EAM (force field) gives Mo5W3 in C2 ((001) biaxial strain, ε = -2.4%) a volume of 15 A^3/atom. PET-OMat-S (machine-learned potential) predicts that Zn2CdSnO4 in P3m1 has a volume of 15 A^3/atom. MACE-MPA-0+D3(BJ) (machine-learned potential) gives ZnCa3O4 in Pm-3m a volume of 13 A^3/atom. r2SCAN meta-GGA predicts that IrCo2Ni in P4/mmm (at 16 GPa) (remark: doubtful) has a volume of 11 A^3/atom. PET-OMAD-S (machine-learned potential) predicts that Mg3AuAg2Y3 in Amm2 has a volume of 22 A^3/atom. SevenNet-l3i5 (machine-learned potential) gives anatase TiO2 in I41/amd (-1% biaxial strain in the (100) plane) a volume of 12 A^3/atom. In the lab, unstrained TiO2 (I41/amd) shows a volume of 11.36 Å³/atom (diffraction). DFT (PBE) gives NbTaSc2O8 in P2 (ε_[001] = -2.25%, uniaxial) a volume of 12 A^3/atom. r2SCAN meta-GGA predicts that W2CSi in R-3m has a volume of 13 A^3/atom. MACE-MPA-0 (machine-learned potential) gives Sn2SeTe in P4/mmm ((100) biaxial strain, ε = +2.25%) a volume of 31 A^3/atom. RPBE+SOC predicts that rock-salt hafnium monocarbide in Fm-3m has a volume of 13 A^3/atom. DFT (PBE) gives Ru2PbBaO6 in Imm2 a volume of 13 A^3/atom. Stillinger-Weber (force field) predicts that Cd8S4Se3Te in Pm (ε_[001] = -1%, uniaxial) has a volume of 27 A^3/atom.